Simulation summary

When HfO2 (phase not stated) is measured, the formation enthalpy is -271.5 kcal/mol (298 K). Calculations on anatase hafnium oxide [I41/amd, tetragonal] with SCAN (remark: doubtful: it includes the strain energy of another functional's geometry) yield a formation energy per atom of -3.9 eV per atom.
Measurements on InP (P63mc) find a band gap of 1.42 eV (nanostructure, 300 K, photoluminescence). Calculations on wurtzite indium phosphide [P63mc, hexagonal] (+2% biaxial strain in the (0001) plane, other dimensions held) with HSE03 yield a calculated minimum direct energy gap of 1.190 eV.
Calculations on rhombohedral MoVTiC2 [R3m, rhombohedral] with PET-OMAD-S (machine-learned potential) yield a volume per atom of 11 Å³/atom.
Calculations on cristobalite-type boron phosphate [I-4, tetragonal] with r2SCAN0 yield a calculated minimum direct energy gap of 10.77 eV.